According to rVV10, S (sulphur) (space group P3221) (+2.4% shear, axes [1-100] and [11-20]) (remark: without LO-TO splitting) has a highest zone-center phonon of 472 cm-1. As measured, unstrained S (Fddd) has a highest zone-centre phonon of 477 cm⁻¹ (the highest of the modes with A_g symmetry, below 20 K, by vibrational spectroscopy).

At the PBEsol level, YNbO4 (yttrium niobate) (space group Cmmm) (remark: without LO-TO splitting) shows a highest zone-center phonon of 784 cm-1. As measured, YNbO4 (M fergusonite (monoclinic), C2/c) has a highest zone-centre phonon of 815 cm⁻¹ (powder, Raman-active modes only, Raman spectroscopy).

According to PET-MAD-S 1.6 (machine-learned potential), Ta2Nb2CN (space group P-3m1) (remark: without LO-TO splitting) has a highest zone-center phonon of 606 cm-1.

At the SevenNet-l3i5 (machine-learned potential) level, SrGaTaSe5 (space group C2/c) (remark: without LO-TO splitting) shows a highest zone-center phonon of 277 cm-1.

At the r2SCAN level, CsRb2InCl6 (space group R3) (remark: without LO-TO splitting) shows a highest zone-center phonon of 270 cm-1.

According to PBEsol, Ga2AlP2As (space group I-4m2) (at 1 GPa) (remark: without LO-TO splitting) has a highest zone-center phonon of 435 cm-1.

According to r2SCAN, LaBiO2Br2 (space group P4mm) (remark: without LO-TO splitting) has a highest zone-center phonon of 464 cm-1.

According to PET-MAD-S 1.6 (machine-learned potential), MgHg4S5 (space group I-4m2) (remark: without LO-TO splitting) has a highest zone-center phonon of 346 cm-1.

At the PBEsol level, cubic cadmium peroxide (-3.6% (110) biaxial strain, out-of-plane dimension fixed) (remark: without LO-TO splitting) shows a highest zone-center phonon of 904 cm-1.

According to r2SCAN, Al4GeHfO10 (space group Amm2) (at 5 GPa) (remark: without LO-TO splitting) has a highest zone-center phonon of 922 cm-1.

At the PBEsol level, BaLaS2F (space group P4/nmm) (-0.5% biaxial strain in the (100) plane) (remark: without LO-TO splitting) shows a highest zone-center phonon of 367 cm-1.

According to r2SCAN, Sc2HfO5 (space group C2/c) (same cell size and shape as Lu2HfO5) (remark: without LO-TO splitting) has a highest zone-center phonon of 665 cm-1.

According to PBEsol, Zn2In3 (space group P-3m1) (remark: without LO-TO splitting) has a highest zone-center phonon of 144 cm-1.

At the r2SCAN level, Ga2AlN3 (space group I-4m2) (+1.6% strain applied along the [110] axis) (remark: without LO-TO splitting) shows a highest zone-center phonon of 747 cm-1.

At the r2SCAN level, CaSn2Sb (space group P4/mmm) (under biaxial strain of -3% in the (001) plane) (remark: without LO-TO splitting) shows a highest zone-center phonon of 194 cm-1.

According to SevenNet-0 (machine-learned potential), PdPt7Ge2 (space group Cm) (remark: without LO-TO splitting) has a highest zone-center phonon of 220 cm-1.